Compound; Symmetry; Case; Theory; Remark; Calculated energy gap [eV]; measured
Ti-Zn-Al compound Ti₅Zn₄Al; P4/mmm; -; HSE06; -; 0.00; -
Mg-Zn-In compound MgZnIn; P6̄m2; -; HSE06; -; 0.00; -
B₄CO₄; I4̄; -; HISS; -; 7.99; -
ZrNiSi2; Cmcm; (001) surface, 3.8 Å film; r2SCAN; -; 0.00; -
MgNbRuAl; F-43m; (110) surface, 4.4 Å film; TASK; doubtful: so small a gap may close between the k-points; 0.02; -
cesium bromide (CsBr); P6₃/mmc; (101̄0) surface, thickness t = 12.9 Å; HSE06; -; 4.81; bulk CsBr (Pm-3m): band gap = 7.3 eV
calcium platinum hydride (CaPtH₄); Immm; (100) surface, thickness t = 3.9 Å; HISS+SOC; -; 3.99; -
CdHgSSe; Pmn2₁; (100) surface, thickness t = 4.2 Å; HSE06; -; 2.66; -
barium ruthenium zinc phosphide (BaRuZnP); P4/nmm; (100) surface, thickness t = 7.9 Å; r2SCAN+SOC; -; 0.00; -
Nb-Sn compound NbSn₂; I4/mmm; (001) surface, thickness t = 18.5 Å; PBEsol; -; 0.00; bulk NbSn2 (Fddd): band gap = 0 eV (a metal, no gap)
Ag-Al compound Ag₈Al₃; C2/m; (001) surface, thickness t = 10.1 Å; MS1; -; 0.00; -
Ge₂Si; P2₁; (100) surface, H-terminated 11.7 Å slab; HSE06; -; 1.77; -